{"compound": "LuGaSn₂", "space_group": "P4/nmm", "method": "HSE06", "calculated band-gap energy [eV]": 0.0}
{"compound": "AgHg₂InSe₄", "space_group": "P1", "method": "HSE06", "calculated band-gap energy [eV]": 0.2}
{"compound": "La5Cd2Sn", "space_group": "I4/mcm", "system": "-1.2% biaxial strain in the (001) plane", "method": "HSE06", "calculated band-gap energy [eV]": 0.0}
{"compound": "TiMoCr2N4", "space_group": "Pmm2", "system": "at 4.5 GPa", "method": "HSE06", "calculated band-gap energy [eV]": 0.0}
{"compound": "ordered Ga₀.₂₅Sc₀.₇₅N", "space_group": "Imm2", "method": "PBEsol", "calculated band-gap energy [eV]": 1.1}
{"compound": "ordered In₀.₅Ga₀.₅S₀.₅Se₀.₅", "space_group": "Pmn2₁", "system": "(001) in-plane biaxial strain of +2%, no out-of-plane cell relaxation", "method": "GLLB-SC", "calculated band-gap energy [eV]": 2.5}
{"compound": "LiLa₂O₃H", "space_group": "Immm", "system": "shear strain of +1.5% between the [100] and [010] directions", "method": "HSE06", "calculated band-gap energy [eV]": 3.2}
{"compound": "gallium arsenate (GaAsO₄)", "space_group": "P2₁/c", "system": "at the lattice parameters of ScAsO₄", "method": "PBEsol0", "calculated band-gap energy [eV]": 2.4}
{"compound": "ordered Sn₀.₂₅Ge₀.₇₅Te", "space_group": "Pmmm", "method": "B3LYP", "calculated band-gap energy [eV]": 0.4}
{"compound": "TiSi₃TaC₅", "space_group": "P3m1", "method": "HSE06", "calculated band-gap energy [eV]": 0.0}
{"compound": "Fe₅Co₆In", "space_group": "Immm", "system": "-1.6% equibiaxial strain in (001)", "method": "HSE06", "calculated band-gap energy [eV]": 0.0}
{"compound": "Fe₄Rh", "space_group": "I4/m", "method": "PBEsol", "calculated band-gap energy [eV]": 0.0}
{"compound": "Ti₂Te₃", "space_group": "R3̄", "system": "-3% equibiaxial strain in (101̄0)", "method": "HSE06", "calculated band-gap energy [eV]": 0.0}
{"compound": "AuNCO", "space_group": "Cmcm", "system": "under 8 GPa pressure", "method": "M06-SX", "calculated band-gap energy [eV]": 1.7}
{"compound": "C11H8BrN3O", "space_group": "P-1", "system": "at 1 GPa", "method": "RS-DDH", "calculated band-gap energy [eV]": 4.2}
{"compound": "HfTiSn2Se8", "space_group": "P-1", "method": "r²SCAN", "calculated band-gap energy [eV]": 0.0}
{"compound": "PbNiC₂O₆", "space_group": "R3̄m", "system": "under 7.5 GPa pressure", "method": "M05-2X", "remark": "doubtful: the k-points may have missed a band edge, or a crossing of bands", "calculated band-gap energy [eV]": 7.7}
{"compound": "C6Cl4S4", "space_group": "P21/c", "method": "mBEEF", "calculated band-gap energy [eV]": 1.6}
{"compound": "AgCuZnSnSe₄", "space_group": "C2", "system": "C2 ordering", "method": "HSE12", "calculated band-gap energy [eV]": 1.3, "lab value": "AgCuZnSnSe4 (alloy, I-4): band gap 1.12 eV (film)"}
{"compound": "wurtzite ZnTe", "space_group": "P63mc", "system": "-1.6% biaxial strain in the (10-10) plane", "method": "TASK", "calculated band-gap energy [eV]": 2.5, "lab value": "ZnTe (P63mc): band gap 2.3 eV (nanostructure, micro-photoluminescence of single nanowires at room temperature)"}
{"compound": "CsCuSe", "space_group": "P6₃/mmc", "method": "LDA", "calculated band-gap energy [eV]": 0.4}
{"compound": "Sc₈BiSbTe₆", "space_group": "Fmm2", "system": "+2% [010] uniaxial strain", "method": "r²SCAN", "calculated band-gap energy [eV]": 0.0}
{"compound": "μ-Nb₆Fe₇", "space_group": "R3̄m", "method": "HSE06", "calculated band-gap energy [eV]": 0.0}
{"compound": "V2IrRh", "space_group": "Cmmm", "method": "v2-sregTM", "calculated band-gap energy [eV]": 0.0}
{"compound": "CoPdNi4", "space_group": "Pm", "method": "HSE06", "calculated band-gap energy [eV]": 0.0}
{"compound": "PdNiPtSi₂", "space_group": "Pmc2₁", "system": "-1.2% equibiaxial strain in (100)", "method": "HSE12s+SOC", "calculated band-gap energy [eV]": 0.0}
{"compound": "BePbHgSe₃", "space_group": "Cm", "system": "at the lattice parameters of BeCdHgSe₃", "method": "TM", "calculated band-gap energy [eV]": 0.9}
{"compound": "C9H5N", "space_group": "P-1", "system": "at 4 GPa", "method": "LDA", "calculated band-gap energy [eV]": 2.7}
{"compound": "Zr₂TiS₄Se₂", "space_group": "P3m1", "system": "+1% [112̄0] uniaxial strain", "method": "N12-SX", "calculated band-gap energy [eV]": 0.8}
{"compound": "antimonselite (antimony triselenide)", "system": "shear strain of +3% between the [001] and [010] directions", "method": "DD-RSH-CAM", "calculated band-gap energy [eV]": 1.3, "lab value": "unstrained Sb2Se3 (orthorhombic, Pnma): band gap 1.2 eV (0 K, approximate)"}
{"compound": "ordered Mg₀.₅Zn₀.₅S", "space_group": "P4̄m2", "system": "+0.75% equibiaxial strain in (001)", "method": "HSE06", "calculated band-gap energy [eV]": 3.7}
{"compound": "ScSi2", "space_group": "Cmcm", "method": "vdW-DF3-opt2", "calculated band-gap energy [eV]": 0.0}